Q: What does HSE06@PBE give for the ordered Mg0.5Zn0.5Te(11-20) surface in R3m, no. 160 (4.4 Å film)?
A: The ionization potential (IP) is 6.16 eV.

Q: What does MACE-MPA-0+D3(BJ) (machine-learned potential) give for lead on the aluminum site in GaAlO3 in P-1, no. 2 (1 in 6)?
A: The substitution energy E_sub is 6.74 eV.

Q: What does LDA give for the La2O3(0001) surface in P-3m1, no. 164 (5.9 Å film)?
A: The calculated Eg (direct) is 4.032 eV.
As measured, La2O3 (C-form, Ia-3) has an optical gap of 5.6 eV (film, onset of strong absorption, UV absorption edge).

Task: estimate the PBE result for the (010) surface of Au2O3 in Fdd2 (6.4 Å film).
Answer: electron affinity χ 6.37 eV

Task: estimate the PBE result for Fe4Pt3Pd in Cmmm, no. 65.
Answer: near-Fermi-level density of states (DOS, window half-width ≈ 0.4 eV) 0.764 states/eV per atom, spin polarization near the Fermi level -46.18 % and largest atomic spin magnetic moment 2.945 μB

Task: estimate the PBEsol result for a sheet of NbSe2Br2 in P-1 (1 layer).
Answer: calculated Eg (direct) 1.062 eV

Q: What does LDA give for ZrTiSeTe3 in Pm, no. 6 (remark: doubtful: it includes the strain energy of another functional's geometry)?
A: The E_form is -0.91 eV per atom.

Q: What does PBEsol give for Pb3SiGe2Sn2 in Fmm2, no. 42?
A: The theoretical density is 6.799 g/cm^3, the average nearest-neighbor distance ⟨dNN⟩ is 2.676 Å, the cell parameter a is 8.913 Å, the unit-cell parameter b is 8.961 Å, the lattice constant c is 12.63 Å and the average bond length from Si to its 4 closest atoms is 2.639 Å.

Q: What does PBE give for the (001) surface of rock-salt NaF in Fm-3m (9.0 Å film)?
A: The electron affinity χ is 0.97 eV.

Q: What does r2SCAN+rVV10 give for arsenic on the sulfur site in MnS in Cmc21, no. 36 (1 in 16)?
A: The net μ_spin per cell is 1 μB and the largest atomic spin magnetic moment is 4.083 μB.

Q: What does r2SCAN give for an atomically thin sheet of SnO2?
A: The ionization potential (IP) is 8.77 eV.

Task: estimate the PBE result for the SrCa5(100) surface in C2/m, no. 12 (13.0 Å film).
Answer: near-Fermi-level density of states (DOS, window half-width ≈ 0.2 eV) 1.488 states/eV per atom

Task: estimate the r2SCAN+rVV10 result for TaWS3Te in P3m1, no. 156 (remark: doubtful).
Answer: near-Fermi-level density of states (DOS, window half-width ≈ 0.4 eV) 0.365 states/eV per atom

Q: What does RPBE give for the GeS(11-20) surface in R3m, no. 160 (3.8 Å film) (remark: doubtful: the cells may differ in a second way, such as a distortion that only some of them made, so their differences needn't come from the stated change)?
A: The calculated band gap is 1.11 eV.
As measured, bulk GeS (orthorhombic layered alpha-GeS, Pnma) has a band gap of 1.56 eV (300 K, optical absorption).

Task: estimate the PBEsol result for neutral interstitial arsenic in ordered GaAs0.5Sb0.5 in Pmm2, no. 25 (24-atom cell).
Answer: calculated ε(lowest unoccupied) − ε(highest occupied) 0.000 eV

Q: What does PBE give for the CeCo2Si2(100) surface in I4/mmm, no. 139 (5.8 Å film)?
A: The vacuum work function is 3.94 eV.

Task: estimate the PBEsol result for a neutral selenium vacancy defect in ordered PbSe0.5Te0.5 in P4mm, no. 99 (32-atom cell, from the pure elements).
Answer: defect formation enthalpy ΔHf 2.14 eV

Task: estimate the PBE result for the (010) surface of ZrTiO4 in P21212 (12.8 Å film).
Answer: ionization potential (IP) 6.64 eV

Task: estimate the rev-vdW-DF2 result for HfZrSe4 in R-3m.
Answer: near-Fermi-level density of states (DOS, window half-width ≈ 0.2 eV) 0.335 states/eV per atom

Task: estimate the LDA result for the ordered Hf0.5Ti0.5N(010) surface in C2/m, no. 12 (4.6 Å film).
Answer: vacuum work function 3.75 eV

Q: What does PBE give for the Sc2InN3(010) surface in Immm, no. 71 (4.6 Å film)?
A: The ionization potential (IP) is 4.12 eV.

Task: estimate the r2SCAN+D3(BJ) result for BiSb5Te9 in Cm, no. 8.
Answer: harmonic mean of the directional hole effective masses 0.096 m₀

Q: What does PBEsol give for TiMn2 Laves phase?
A: The cell parameter a is 4.674 Å and the lattice constant c is 7.722 Å.
In the lab, it shows a = 4.826, c = 7.924 Å (MgZn2 type (C14)).

Q: What does r2SCAN give for the c-Si(111) surface (12.6 Å film, hydrogen-capped)?
A: The z_max − z_min of the non-H nuclei in the slab is 10.15 Å and the smallest separation between two non-hydrogen atoms is 2.347 Å.

Q: What does PBE+D3(BJ) give for the (110) surface of chalcopyrite CuGaSe2 in I-42d (7.9 Å film)?
A: The ionization potential (IP) is 5.12 eV.

Q: What does PBE give for nickel on the platinum site in PtAg in P-6m2, no. 187 (12.5% Ni)?
A: The cell parameter a is 2.793 Å, the lattice constant c is 4.798 Å, the average bond length at the dopant site (12 nearest neighbors) is 2.816 Å and the change in average atomic volume is -1.596 %.

Q: What does r2SCAN give for a neutral lanthanum-on-aluminum antisite in Li2LaAl in Fm-3m, no. 225 (32-atom cell)?
A: The near-Fermi-level density of states (DOS, window half-width ≈ 0.4 eV) is 0.439 states/eV per atom.

Task: estimate the PBEsol result for the Pb2MgSeTe2(110) surface in I4mm, no. 107 (9.4 Å film) (remark: doubtful: it includes the strain energy of another functional's geometry).
Answer: specific surface energy 0.32 J m-2

Task: estimate the LDA result for a neutral phosphorus vacancy defect (site 2 of 3) in In6P5As in C222, no. 21 (24-atom cell, from the pure elements) (remark: doubtful: it includes the strain energy of another functional's geometry).
Answer: defect formation enthalpy ΔHf 2.65 eV

Q: What does PBE+D3 give for a sheet of CdBiO2Cl in P21/m (2 layers)?
A: The calculated band gap is 3.00 eV.

Task: estimate the PBE result for the (010) surface of Sb2SSeTe in P21/m (6.1 Å film) (remark: doubtful: the cell's symmetry or starting geometry may have kept it from a lower structure).
Answer: calculated Eg (direct) 0.380 eV

Q: What does PBEsol give for Sn3Si8Ge in P31m, no. 157?
A: The E_form is 0.13 eV per atom.